{"compound": "rock-salt YSb", "space_group": "Fm-3m", "method": "HSE06", "volume [Å³ per atom]": 29.6, "measured": "volume 29.28 Å³/atom (diffraction)"}
{"compound": "MnFe6Ni", "space_group": "Pmm2", "method": "r2SCAN", "lattice constant a [Å]": 2.858, "lattice constant b [Å]": 4.106, "lattice constant c [Å]": 8.114, "density [g/cm³]": 7.826, "mean distance to the nearest neighbour [Å]": 2.467}
{"compound": "As₂GaInORb₂", "space_group": "#8", "system": "2 GPa", "method": "r2SCAN-L", "remark": "doubtful", "mean electron mass [electron masses]": 0.31}
{"compound": "Ca-Ag compound CaAg₂", "space_group": "#74", "method": "PBEsol", "density of states within about 0.2 eV of the Fermi level [states/eV per atom]": 0.374}